First-principles data

Within DFT-r2SCAN, a (110) slab of PdCu4Zn5 (roughly 8 Å in thickness, outermost Zn sites occupied by Al) is found to have a computed energy gap of 0.00 eV. Experiment gives undoped PbSe0.5Te0.5 (alloy, Fm-3m) a band gap of 0.3 eV (300 K, optical gap). Within DFT-r2SCAN, a substitutional Br impurity at the Se site (site 1 of 2) in Pb2SeTe (P4/mmm, #123) (1 of 6 replaced) (remark: doubtful) is found to have a computed maximum gap around the Fermi energy of 0.555 eV. Within DFT-HSE06, SrPtO3(110) (Cmcm, #63) (6.1 Å thick) is found to have an IP of 5.26 eV. The (100) surface of CaSc2Pd2 (P4/mbm) (7.8 Å film) was studied in r2SCAN+SOC (remark: doubtful: it includes the strain energy of another functional's geometry), where its E_surf equals 1.14 J m⁻². CoCu7(010) (P21/m, #11) (5.0 Å thick) was studied in HSEsol (remark: doubtful), where its spin polarization ratio near the Fermi energy equals 4.89 %. W substituting for Ti in Ti2Ga (I4/mmm) (1 in 18) was studied in DFT-HSE06, where its substitution energy equals 0.99 eV. Pt2Al3(11-20) (P-3m1, #164) (6.3 Å thick) was studied in DFT-r2SCAN, where its E_surf equals 1.56 J m⁻². MoRuAl (I4mm) was studied in HSE12s, where its DOS within ~0.2 eV of EF equals 0.413 states/eV per atom and its mean Fermi velocity ⟨vF⟩ equals 5.330 10⁵ m/s. Within DFT-r2SCAN, MnZnGa4O8 (F-43m) is found to have an E_form of -2.07 eV/atom. Mn substituting for Fe in FeSO4F (C2/c) (1 in 4) was studied in MGGAC (remark: not the ground state), where its computed maximum gap around the Fermi energy equals 1.201 eV and its computed HOMO-LUMO energy gap ΔEHL equals 1.201 eV. W2Au10Zn3Pd (Amm2) was studied in TM (remark: doubtful: it includes the strain energy of another functional's geometry), where its E_form equals 0.15 eV/atom. A neutral Au interstitial in LaYAuZn (P4mm) (32-atom cell, from the pure elements) was studied in vdW-DF-cx (remark: doubtful: it includes the strain energy of another functional's geometry), where its ΔEf equals 0.05 eV. Within DFT-r2SCAN, Ta3Ir5 (Cmmm, #65) is found to have a cell parameter a of 7.729 Å, a b lattice parameter of 8.064 Å and a unit-cell parameter c of 3.964 Å. Within DFT-PBEsol, Na3LiN12 (C2/m, #12) is found to have a CBM effective mass of 1.12 mₑ. Within MACE-MPA-0 (machine-learned potential), AuTlS2(100) (P4/mbm, #127) (11.1 Å thick) is found to have an E_surf of 0.09 J m⁻². Within DFT-PBEsol, CaNbO3(11-20) (R3c, #161) (11.1 Å thick) is found to have an E_surf of 1.30 J m⁻². Within DFT-PBEsol, ScNiGa2(010) (Cmcm, #63) (18.9 Å thick) is found to have an E_surf of 1.51 J m⁻². The (010) surface of CoPt5 (Cmmm) (17.4 Å film) was studied in DFT-HSE06, where its DOS within ~0.2 eV of EF equals 0.574 states/eV per atom, its spin polarization ratio near the Fermi energy equals 9.28 % and its maximum local spin moment equals 2.562 μ_B. A (001) film of Ti5MoMn6 (about 12 Å thick ({110} on the underlying cubic axes)) was studied in SOGGA, where its work function equals 4.60 eV. Within DFT-r2SCAN, a substitutional Sn impurity at the P site in GaBPSb (P3m1, #156) (1 of 9 replaced) is found to have a cell parameter a of 3.774 Å, a unit-cell parameter c of 6.347 Å, a mean shortest interatomic distance from the doping site of 2.226 Å and a volume change per atom of 1.863 %. A (100) slab of Mg3Hf2TiN6 (film thickness ~13 Å, plane indexed on the ordered lattice, Ca replacing the outermost Mg atoms) was studied in DFT-r2SCAN, where its computed smallest direct gap equals 1.152 eV. HgAsP(11-20) (R3m, #160) (20.3 Å thick) was studied in DFT (LDA) (remark: doubtful: it includes the strain energy of another functional's geometry), where its E_surf equals 0.65 J m⁻². A substitutional Mg impurity at the In site (site 4 of 4) in In2SiO5 (P-1, #2) (1 of 8 replaced) was studied in DFT-HSE06 (remark: doubtful: it includes the strain energy of another functional's geometry), where its substitution energy equals 0.42 eV. BaRuIrGe2(100) (I-4m2, #119) (17.1 Å thick) was studied in TASK, where its DOS within ~0.2 eV of EF equals 0.359 states/eV per atom. Within DFT-PBEsol, Ir3CuAl4(110) (P4/mmm, #123) (4.2 Å thick) is found to have an E_surf of 2.11 J m⁻². A substitutional Cu impurity at the Si site (site 2 of 2) in alpha-strontium metasilicate (C2/c, #15) (1 of 6 replaced) was studied in HSEsol, where its computed maximum gap around the Fermi energy equals 3.132 eV, its computed HOMO-LUMO energy gap ΔEHL equals 1.931 eV, its total magnetic moment per cell equals 3 μ_B and its maximum local spin moment equals 1.017 μ_B. Within rVV10, Y2O2BrI (P4mm, #99) is found to have an E_form of -3.12 eV/atom. Au3GeSb (P-1, #2) was studied in DFT-HSE06, where its computed energy gap equals 0.00 eV. Y3Pd3Ag2(10-11) (P63/mcm, #193) (11.0 Å thick) was studied in DFT-PBEsol, where its DOS within ~0.2 eV of EF equals 0.616 states/eV per atom. SrMg2P2(11-20) (P-3m1, #164) (12.8 Å thick) was studied in DFT-HSE06, where its mean nearest-neighbor separation equals 2.655 Å, its geometric slab thickness excluding atomic radii equals 10.73 Å and its shortest interatomic contact equals 2.520 Å. Within DFT-r2SCAN, a neutral La vacancy (7-fold site) in La5Pb3Sb (P63/mcm, #193) (pure-element reservoirs, 36-atom supercell) is found to have a ΔEf of 2.89 eV. A substitutional I impurity at the S site in BaCu3S3 (R-3, #148) (1 of 12 replaced) was studied in PET-OMAD-S (machine-learned potential), where its substitution energy equals 0.10 eV.